Computed values

According to PET-OMat-S (machine-learned potential), Cu$_{3}$AsSe$_{2}$S$_{2}$ (#35) has a highest Γ-point phonon frequency of the simulation cell of 298.2 cm-1 and an alloy formation enthalpy from the P-43m parent compounds Cu$_{3}$AsS$_{4}$ and Cu$_{3}$AsSe$_{4}$ of 6.555 meV atom⁻¹. At the DD-RSH-CAM level, GaSCl (#11) shows a calculated smallest direct gap of 5.661 eV. At the MS-B86bl level, YSc2InN (P4/mmm) (+1.5% uniaxial strain along [110]) shows a mean atomic volume of 20 Å³ per atom. According to r2SCAN+D3(BJ)-ATM, thortveitite-type scandium pyrogermanate (#12) has a calculated band gap of 5.1 eV. At the r2SCAN+SOC level, YbNi$_{2}$Si$_{2}$ (#139) (+1.5% biaxial strain in the (100) plane) shows a DOS near E$_{F}$ (about ±0.2 eV) of 2.365 states/eV per atom. According to DFT (PBEsol), CaLu$_{2}$SnO$_{6}$ (#146) has a mean atomic volume of 13 Å³ per atom. According to r2SCAN+SOC, TiRu$_{2}$AgAl$_{2}$ (#65) has a DOS near E$_{F}$ (about ±0.2 eV) of 0.522 states/eV per atom. According to vdW-DF3-opt1, SnGe5 (Imm2) has a DOS near E$_{F}$ (about ±0.2 eV) of 0.043 states/eV per atom. At the DFT (PBEsol) level, CdZnSi$_{2}$SbP$_{3}$ (#1) (at 2 GPa) shows a mean atomic volume of 21 Å³ per atom. According to r2SCAN+SOC, Ga$_{5}$NSb$_{4}$ (#8) has a DOS near E$_{F}$ (about ±0.2 eV) of 0.064 states/eV per atom. At the DFT (r2SCAN) level, rhombohedral lanthanum aluminate (#167) (+2% uniaxial strain along [11-20]) shows a lowest zone-center optical phonon frequency (negative if imaginary) of 52.88 cm-1, a directionally averaged lattice thermal conductivity κ$_{L}$ at 300 K of 10.40 W/(m K), a lattice thermal conductivity κ$_{⊥}$ (normal to c) at 300 K of 10.27 W/(m K), a lattice thermal conductivity in the c direction at 300 K of 10.66 W/(m K) and an isotopically pure lattice thermal conductivity κ$_{pure}$ at 300 K, averaged over x, y and z of 10.40 W/(m K). In experiments on unstrained LaAlO3 (R-3c), the thermal conductivity is 11.5 W/(m K) (295 K, dc heated bar) and the thermal conductivity is 0.32 W/(cm K) (single crystal, substrate at superconducting YBCO bolometer operating temperature). At the r2SCAN+SOC level, In$_{2}$GaAl$_{3}$P$_{6}$ (#115) shows a calculated smallest direct gap of 1.943 eV. At the PET-OMat-S (machine-learned potential) level, Ba$_{4}$MgZn$_{3}$Ge$_{4}$ (#121) shows a formation energy from the elements of -0.5 eV per atom. At the DD-r2SCANH level, tetragonal potassium azide (-1% uniaxial strain along [100]) shows a calculated smallest direct gap of 7.688 eV. At the optB88-vdW level, WMo$_{2}$S$_{2}$Se$_{4}$ (#8) (+2.4% uniaxial strain along [010], other dimensions held) shows an E(ε) − E(0) of 6.464 meV atom⁻¹ and a σ (uniaxial, tension positive) of 4.108 GPa. According to PET-OMat-S (machine-learned potential), Ca$_{5}$SSe$_{4}$ (#71) (remark: without LO-TO splitting) has a highest phonon wavenumber at q = 0 (without LO–TO splitting) of 257 cm-1. According to DFT (r2SCAN), In$_{2}$Ga$_{3}$As$_{4}$Sb (#8) (remark: without LO-TO splitting) has a highest phonon wavenumber at q = 0 (without LO–TO splitting) of 252 cm-1. According to DFT (r2SCAN), Ge2AlGa3O8 (P1) has an electron band mass of 1.32 m_0. At the DFT (LDA) level, WTiSe3Te (P3m1) shows a DOS near E$_{F}$ (about ±0.4 eV) of 0.437 states/eV per atom. According to RS-DDH, FeSeS (#31) has a calculated smallest direct gap of 1.680 eV. According to DFT (PBEsol), Mo$_{2}$BSn (#194) has an elastic stiffness constant C$_{33}$ of 312.2 GPa, an elastic stiffness constant C$_{44}$ of 117.3 GPa, a Poisson's ratio (Voigt–Reuss–Hill average) of 0.291, a longitudinal wave speed c$_{L}$ in a polycrystal of 5.835 km/s, an aggregate shear-wave velocity V$_{S}$ of 3.170 km/s and a Debye temperature from elastic wave velocities of 429.6 K. According to DFT (r2SCAN), SrHOI (#186) (-2% biaxial strain in the (0001) plane) has a lattice strain Δd/d$_{0}$ of the (0001) planes of 1.032 %. At the DFT (r2SCAN) level, FeGa (#63) (remark: not the ground state) shows a lowest zone-center optical phonon frequency (negative if imaginary) of 76.46 cm-1. According to mBEEF, CuAu-ordered GaAlAs$_{2}$ has a mean atomic volume of 23 Å³ per atom. According to DFT (PBEsol), MnTe (manganese telluride) (#36) has a largest on-site spin moment of 4.123 Bohr magnetons. In experiments on MnTe (NiAs type, P63/mmc), the ordered moment is 5 μB (for Mn). At the DFT (PBEsol) level, InGa$_{4}$P$_{2}$As$_{3}$ (#160) (+2.4% biaxial strain in the (0001) plane) shows a lowest zone-center optical phonon frequency (negative if imaginary) of 41.33 cm-1. At the DFT (r2SCAN) level, ZnNiSb2 (P-3m1) shows a ρ$_{ph}$(300 K) in the ab plane of 16.75 μΩ-cm, a phonon-limited resistivity along the c axis at 300 K of 22.69 μΩ-cm, an electron-phonon coupling parameter of 0.376 and an electron mean free path at 300 K of 8.919 nm. According to hybrid DFT (HSE06), wurtzite cadmium selenide (#186) (-1% biaxial strain in the (10-10) plane) has a calculated band gap of 1.6 eV. Measurements on unstrained CdSe (P63mc) find a band gap of 1.7 eV (300 K). At the DFT (r2SCAN) level, CdRhNiIn (#216) shows an a-axis lattice constant of 6.308 Å, a volumetric mass density of 10.29 g/cm3 and an average nearest-neighbor distance ⟨d$_{NN}$⟩ of 2.731 Å. According to DFT (r2SCAN), SnSi (F-43m) has a volumetric mass density of 4.474 g/cm3, an average nearest-neighbor distance ⟨d$_{NN}$⟩ of 2.606 Å, an average distance d$_{avg}$ from Si to the 4 nearest atoms of 2.606 Å and an average distance d$_{avg}$ from Sn to the 4 nearest atoms of 2.606 Å. At the v2-sregTM level, SrCa5O6 (C2/m) shows a direction-averaged hole mass m$_{h}$ (harmonic mean) of 0.862 m_0. At the DFT (LDA) level, In$_{2}$AlGaB$_{2}$As$_{6}$ (#1) shows a direction-averaged hole mass m$_{h}$ (harmonic mean) of 0.099 m_0.